Task: estimate the r2SCAN result for NbHf2Ge2 in P4/mbm, no. 127.
Answer: average volume per atom 18.0 Å³/atom

Task: estimate the r2SCAN result for 1T-zirconium disulfide in P-3m1, no. 164.
Answer: average volume per atom 24.0 Å³/atom

Task: estimate the r²SCAN+rVV10 result for NaAsTe2 in C2, no. 5.
Answer: average volume per atom 30.1 Å³/atom

Task: estimate the r2SCAN result for SnIrZr in P-62m, no. 189.
Answer: average volume per atom 19.3 Å³/atom
In experiments on it, the volume is 18.88 Å³/atom (diffraction).